Computed values

Cs2PdBr4F2 (I4/mmm) | r2SCAN+rVV10 | average volume per atom 30.0 Å3/atom
Ta4FeNiB4 (P4/mnc) | r2SCAN meta-GGA | average volume per atom 11.2 Å3/atom
K3MnO4 (potassium hypomanganate) (Pmn2_1) | GGA-PBE | average volume per atom 20.6 Å3/atom
Li5BO4 (I4_1/amd) | r2SCAN+rVV10 | average volume per atom 7.8 Å3/atom
MnCoNiSb (F-43m) | GGA-PBE | average volume per atom 13.7 Å3/atom
quadruple perovskite NaCu3V4O12 | r2SCAN meta-GGA | average volume per atom 9.4 Å3/atom
LaCr12B6 (R-3m) | GGA-PBEsol | average volume per atom 10.8 Å3/atom
Ti3IrH3 (Pm-3n) | r2SCAN meta-GGA | average volume per atom 9.9 Å3/atom
Tl2SrV4O12 (P4/mmm) | r2SCAN+rVV10 | average volume per atom 17.7 Å3/atom
Mn5Si3-type Y5Si3 | r2SCAN meta-GGA | average volume per atom 24.8 Å3/atom
CsHg3Cl6 (I4/mmm) | r2SCAN+rVV10 | average volume per atom 28.7 Å3/atom
CsCN (cesium cyanide) (R3m) | r2SCAN+rVV10 | average volume per atom 24.3 Å3/atom
YSc3Al8 (P-4m2) | GGA-PBE | average volume per atom 18.8 Å3/atom
NaPdTiCl7 (C2/m) | r2SCAN+U | average volume per atom 29.8 Å3/atom
AgCaF5 (P-1) | r2SCAN meta-GGA | average volume per atom 14.6 Å3/atom
CaIrSi (P4/nmm) | GGA-PBE | average volume per atom 19.9 Å3/atom
Li2SrI4 (I-42m) | r2SCAN+rVV10 | average volume per atom 34.0 Å3/atom
CsCaP (P4/nmm) | GGA-PBE | average volume per atom 35.3 Å3/atom
Ca2CrOsO6 (P2_1/c) | r2SCAN meta-GGA | average volume per atom 11.1 Å3/atom
lepidocrocite (iron oxyhydroxide) (Cmcm) | r2SCAN+U | average volume per atom 8.8 Å3/atom [expt.: volume = 9.26 Å³/atom (diffraction)]
Sr4Fe2O6(CO3) (Fmm2) | r2SCAN+U | average volume per atom 13.5 Å3/atom
ScCuBeP2 (P3m1) | r2SCAN meta-GGA | average volume per atom 14.9 Å3/atom
KClO4·H2O (P1) | r2SCAN+rVV10 | average volume per atom 12.3 Å3/atom
CoPS (cobalt phosphosulfide) (Pca2_1) | r2SCAN+rVV10 | average volume per atom 13.0 Å3/atom
MnFeP (Pm) | r2SCAN meta-GGA | average volume per atom 11.9 Å3/atom
AgBiS2 (silver bismuth sulfide) (P3_121) | r2SCAN meta-GGA | average volume per atom 23.3 Å3/atom [expt.: AgBiS2 (P-3m1): volume = 22.79 Å³/atom (diffraction)]
Zr5OsC3 (P4/mmm) | r2SCAN meta-GGA | average volume per atom 15.4 Å3/atom
MgHf5OsRh4 (R3m) | GGA-PBE | average volume per atom 17.6 Å3/atom
NaRhAs (P4/nmm) | r2SCAN+rVV10 | average volume per atom 18.6 Å3/atom
ZrSb (P6_3/mmc) | r2SCAN meta-GGA | average volume per atom 25.6 Å3/atom
TaSbO3 (P-1) | r2SCAN+D4 | average volume per atom 18.4 Å3/atom
Bi3O4I (C2/c) | r2SCAN+D4 | average volume per atom 20.8 Å3/atom